First-principles data

At the r2SCAN+rVV10 level, Mg2LiIr3In2 [P-4m2] (on the lattice of Mg2LiNi3In2) shows a calculated band gap of 0.0 eV.
According to PET-OMat-S (machine-learned potential), Ni2CoIn3 [Cmmm] has a shear modulus (Hill average) of 46.96 GPa, a Young's modulus (Hill average) of 122.3 GPa, a Poisson's ratio (Hill average) of 0.302, a longitudinal speed of sound in a polycrystal of 4.481 km/s, a transverse speed of sound in a polycrystal of 2.387 km/s and an elastic Debye temperature of 305.9 K.
According to PET-OMat-S (machine-learned potential), monoclinic Pb2TeS [Cm, no. 8] has a volume of 33 Å³ per atom.
At the hybrid DFT (HSE06) level, NaInW2O8 [P2] shows a calculated band gap of 4.5 eV.
According to PET-OMAD-S (machine-learned potential), tetragonal GaScY2N4 [P4mm, no. 99] (remark: without LO-TO splitting) has a top optical phonon of 735 cm⁻¹.
At the DFT (r2SCAN) level, monoclinic TiHf2GeO8 [Cm, no. 8] (+0.5% biaxial strain in the (001) plane) shows a calculated smallest direct gap of 3.451 eV.
At the DFT-PBEsol level, Sc2TaVO8 [I-4] (-3% biaxial strain in the (001) plane, other dimensions held) shows a hole mass (harmonic mean over directions) of 1.882 m_e, an energy relative to the unstrained cell of 30.60 meV/atom and a mean in-plane stress, positive in tension of -16.67 GPa.
According to PBE+U, orthorhombic CoLiSbO4 [Imma, no. 74] has an energy of formation of -1.9 eV per atom.
According to DFT-PBEsol, CsCl-type FeCo (at 10 GPa) has a net moment of 2.2 μB per atom. As measured, FeCo (Pm-3m) at ambient pressure has a saturation moment per atom of 2.5 μB (0 K).
At the PBE+D3(BJ) level, orthorhombic HgSrPBr [Pmm2, no. 25] shows a mean electron mass of 0.28 electron masses.
At the RPBE level, monoclinic ZnMnS2 [Cm, no. 8] (-0.5% biaxial strain in the (001) plane) shows a largest spin moment on one atom of 4.030 μB.
According to DFT-PBEsol, orthorhombic disilicon dinitride oxide [Cmc2_1, no. 36] (+1% uniaxial strain along [001]) has a longest distance from O to its first shell of neighbours of 1.633 Å and a mean transverse strain of -0.112 %.
At the PBE+U level, monoclinic Sn2MnLiF11 [C2/m, no. 12] shows a largest spin moment on one atom of 4.670 μB.
At the DFT (LDA) level, hcp Ge [P63/mmc] shows a volume of 18 Å³ per atom. When Ge (Fd-3m) is measured, the volume is 22.63 Å³/atom (298 K, diffraction).
According to DFT-PBEsol, orthorhombic CsB3C5 [Amm2, no. 38] has a lattice constant a of 6.048 Å, a lattice constant b of 4.909 Å, a lattice constant c of 9.537 Å, a density of 2.643 g/cm³ and a mean distance to the nearest neighbour of 1.658 Å.
According to DFT-PBEsol, orthorhombic ZnPbAsI [Pmm2, no. 25] has a density of states within about 0.2 eV of the Fermi level of 0.333 states/eV per atom and a mean Fermi velocity of 3.982 10⁵ m/s.
According to DFT-PBE, orthorhombic bismuth niobate [Cmmm, no. 65] (at 8 GPa) has a calculated band gap of 1.2 eV. Experiment gives BiNbO4 (phase not stated) at ambient pressure a band gap of 2.6 eV.
At the GFN1-xTB (tight binding) level, graphite (carbon) [P6_3/mmc, no. 194] (+1% biaxial strain in the (0001) plane) shows a volume of 9 Å³ per atom. In experiments on unstrained C (P63/mmc), the volume is 8.82 Å³/atom (diffraction).
According to DFT-PBEsol, rhombohedral cadmium titanate [R3c, no. 161] has an energy relative to the Imma structure of -8.57 meV/atom.
At the DFT-PBE level, cubic GaLi3 [Fm-3m, no. 225] (-1% uniaxial strain along [111]) shows a lattice constant a of 6.365 Å, a density of 2.333 g/cm³, a mean distance to the nearest neighbour of 2.735 Å, a shortest distance from Ga to its first shell of neighbours of 2.736 Å, a longest distance from Ga to its first shell of neighbours of 2.763 Å and a mean transverse strain of 0.119 %.
At the SevenNet-0 (machine-learned potential) level, TiWSi4 [Amm2] (+0.8% biaxial strain in the (001) plane) shows an energy relative to the unstrained cell of 1.064 meV/atom and a mean in-plane stress, positive in tension of 1.457 GPa.
At the vdW-DF level, wurtzite SiGe shows a calculated smallest direct gap of 0.431 eV.
At the DFT-PBE level, KIr4O8 [I4/m] (+1% uniaxial strain along [001]) shows a mean transverse strain of -0.330 %.
At the DFT-PBE level, Ag [Fm-3m] (remark: doubtful) shows a density of states within about 0.2 eV of the Fermi level of 0.263 states/eV per atom and a mean Fermi velocity of 14.19 10⁵ m/s.